DFT results

Task: estimate the GGA-PBEsol result for MgNd2CoCd (P4/mmm).
Answer: density 6.502 g/cm^3, average nearest-neighbor distance 2.693 Å, a-axis length 4.962 Å, c 5.022 Å and average distance between Nd and its 2 nearest neighbours 2.481 Å

Task: estimate the GGA-PBEsol result for orthorhombic Mn2Cu5Ni5 (Pmm2, no. 25) (1 + 1 superlattice) (remark: not the ground state).
Answer: calculated energy gap 0.00 eV

Task: estimate the DFT-LDA result for orthorhombic ordered TaMo1.5W1.5 (Pmmm, no. 47) (1 + 1 superlattice).
Answer: mean density of states in a window of roughly ±0.4 eV centred on EF 0.460 states/eV per atom

Task: estimate the vdW-DF result for Ba4Cu3Ag3 (P2/m) (1 + 1 superlattice).
Answer: mean density of states in a window of roughly ±0.4 eV centred on EF 0.531 states/eV per atom

Experiment gives CeO2 (Fm-3m) a formation enthalpy of -1089 kJ/mol (cerianite, 298.15 K).
Q: What does RPA@r2SCAN give for fluorite CeO2?
A: The formation enthalpy is -3.70 eV atom⁻¹.

Task: estimate the optB88-vdW result for rhombohedral Hf2GaC (R3m, no. 160) (remark: doubtful: it includes the strain energy of another functional's geometry).
Answer: formation enthalpy -0.88 eV atom⁻¹

Q: What does HSE give for tetragonal LaPd2SbP (P4/nmm, no. 129)?
A: The volume is 20.3 A^3/atom.

Q: What does HSE give for tetragonal Rb2MnBr2Cl2 (I4/mmm, no. 139) (1 + 1 superlattice) (remark: not the ground state)?
A: The magnetic moment per atom is 0.71 Bohr magnetons per atom.

Task: estimate the SOGGA result for hexagonal NbSe (P-6m2, no. 187).
Answer: mean density of states in a window of roughly ±0.4 eV centred on EF 0.641 states/eV per atom

Task: estimate the TM result for orthorhombic CaPbCu4O6 (Pmm2, no. 25) (1 + 1 superlattice).
Answer: mean density of states in a window of roughly ±0.4 eV centred on EF 0.311 states/eV per atom

Q: What does GGA-PBEsol give for orthorhombic Co2Ni (Pnma, no. 62)?
A: The magnetic moment per atom is 1.29 Bohr magnetons per atom.

Task: estimate the HISS result for cubic ordered Hf0.5Ti0.5Cr2 (F-43m, no. 216) (1 + 1 superlattice).
Answer: mean density of states in a window of roughly ±0.4 eV centred on EF 0.399 states/eV per atom, arithmetic mean of the Voigt and Reuss shear moduli 57.74 GPa, VRH Young's modulus 160.0 GPa, max. Γ phonon freq. (computed cell) 359.5 1/cm, Poisson's ratio (Voigt–Reuss–Hill average) 0.386 and longitudinal wave speed cL in a polycrystal 5.920 km/s

Q: What does v2-sregTM give for Fe2Pd4CuAg (P4/mmm) (1 + 1 superlattice)?
A: The magnetic moment per atom is 0.89 Bohr magnetons per atom.

When ZnSiO3 (C2/c) is measured, the volume is 11.05 Å³/atom (diffraction).
Task: estimate the r²SCAN result for ZnSiO3 (R3c).
Answer: volume 8.4 A^3/atom

Q: What does r²SCAN give for trigonal Hg5ZnSeSTe4 (P3m1, no. 156) (1 + 1 superlattice)?
A: The calculated energy gap is 0.00 eV.

Q: What does MACE-MPA-0 (machine-learned potential) give for Nb2Ni3 (P4/nmm)?
A: The volume is 13.9 A^3/atom.